Crystal; Symmetry; Case; observed; Functional; Remark; Result
W9FeAl; P4/nmm; -; -; r²SCAN; -; "largest atomic magnetic moment 2.12 μ_B; saturation magnetic polarisation Js 0.00 T; Fermi-level spin polarization magnitude 0.00 %; ferromagnetic stabilization energy relative to the lowest competing magnetic order -80 meV per magnetic atom"
rhombohedral As2BaNi2O8; R-3; -; -; r²SCAN+U+rVV10; -; magnetic moment per atom 0.00 Bohr magnetons per atom
monoclinic Ag3In2O12P3; C2/c; -; -; r²SCAN+rVV10; -; theoretical VBM–CBM gap 1.75 eV
triclinic ClFNb2O11Ta3; P1; -; -; r²SCAN+D4; -; formation enthalpy -2.92 eV per atom
C40 TiSi2; P6222; (11-21) surface; -; r²SCAN; -; surface energy 1.77 J m-2
Ca7ZnMn8Te8O48; P312; -; -; r²SCAN+U; the magnetic order is undecided; "largest atomic magnetic moment 2.61 μ_B; saturation magnetic polarisation Js 0.00 T; ferromagnetic stabilization energy relative to the lowest competing magnetic order -1 meV per magnetic atom"
(11-20)-oriented trigonal Mo3O8Zr surface; P3m1; -; -; r²SCAN; -; E_vac − E_VBM 4.99 eV
(100)-oriented monoclinic beryllium metaphosphate surface; C2/m; -; -; r²SCAN+rVV10; -; surface energy 0.52 J m-2
ScSnS2Br; Pnma; -; -; r²SCAN+rVV10; -; "G 24 GPa; modulus of elasticity 58 GPa"
orthorhombic CaLi2O4Ti; Pnma; -; -; HSE; -; theoretical direct band gap 6.47 eV
(111)-oriented type-VII clathrate B3C3Sr surface; -; -; -; r²SCAN; -; surface energy 1.00 J m-2
Cu3AsTe4; I-42m; -; -; r²SCAN; -; "crystal density 6.08 g/cm^3; decomposition energy (negative if stable) 6 meV per atom; atomization energy per atom 3.02 eV per atom; DOS at the Fermi level 0.29 per eV per atom"
tetragonal Al8La3Mg; P-4m2; -; -; r²SCAN; -; magnetic moment per atom 0.00 Bohr magnetons per atom
TiGe3O8; C2/m; (100) surface; -; r²SCAN; -; surface energy 1.09 J m-2
Mg2RuCl6; C2/m; -; -; G₀W₀@r²SCAN (with r²SCAN's spin-orbit coupling added); -; "theoretical direct QP gap (G₀W₀+SOC) 4.14 eV; theoretical offset of the smallest direct gap above the band gap in G0W0 with SOC 0.00 eV"
(110)-oriented monoclinic Mo3Nb2O14 surface; Pm; -; -; r²SCAN; may be polar; surface energy 0.96 J m-2
pyrochlore Ca2O7Ru2; -; -; -; r²SCAN+U; -; "crystal density 4.93 g/cm^3; decomposition energy (negative if stable) 15 meV per atom"
tetragonal mercury indium selenide; I-4; -; band gap = 1.58 eV (experimental column of Table 2); r²SCAN+rVV10; -; theoretical direct band gap 1.00 eV
KAl11O17; P63/mmc; -; -; HSE; -; theoretical direct band gap 6.73 eV
tetragonal Al3InSb4; P-4m2; -; -; r²SCAN+rVV10; -; "crystal density 4.65 g/cm^3; atomization energy per atom 3.35 eV per atom"
orthorhombic AlB2Fe2; Pbam; -; -; r²SCAN; -; lowest antisite pair formation energy 2.27 eV
rhombohedral OSiY; R-3m; -; -; GGA-PBEsol; -; formation enthalpy -2.19 eV per atom
La2SiO5; P21/c; (10-1) surface; -; r²SCAN; -; E_vac − E_VBM 6.00 eV
rhombohedral KN8Sc4Zr3; R-3m; -; -; the RPA on the rivals' mixture (on r²SCAN's orbitals); -; RPA energy with respect to decomposition products -3 meV per atom
PtAl7F24; P-1; -; -; r²SCAN0; the magnetic order is undecided; "largest atomic magnetic moment 0.59 μ_B; saturation magnetic polarisation Js 0.03 T"
(0001)-oriented hexagonal OsRu surface; P-6m2; -; -; RPBE; -; RPBE adsorption energy of CO -1.70 eV
ZrGa2Al; P4/mmm; -; -; r²SCAN; -; B0 105 GPa
Pb12HgZr11O36; P1; (-211) surface; -; r²SCAN; perhaps lowered by a distortion; surface energy 0.80 J m-2
(102)-oriented tetragonal Mg3Te4Zn surface; I-42m; -; -; r²SCAN; -; surface energy 0.36 J m-2
tetragonal CNYZr; P4/mmm; -; -; r²SCAN; -; "G 151 GPa; modulus of elasticity 361 GPa"
tetragonal AlAs2LiZn; P-4m2; -; -; HSE; -; theoretical VBM–CBM gap 1.59 eV
trigonal RhTe6Zr2; P-3m1; -; -; r²SCAN; -; "crystal density 6.53 g/cm^3; decomposition energy (negative if stable) 29 meV per atom; atomization energy per atom 4.22 eV per atom; DOS at the Fermi level 0.39 per eV per atom"